Simulation summary

crystal & space group & case & method & remark & volume per atom [Å³/atom] & experimental value \\
\hline
monoclinic KFeSe$_2$ & C2/c, #15 & +1.5% (001) biaxial strain & PET-OMat-S (machine-learned potential) & not the ground state & 28.6 & - \\
cubic K & Im$\bar{3}$m, #229 & - & r²SCAN & - & 76.4 & volume = 71.77 Å³/atom (66 K, diffraction) \\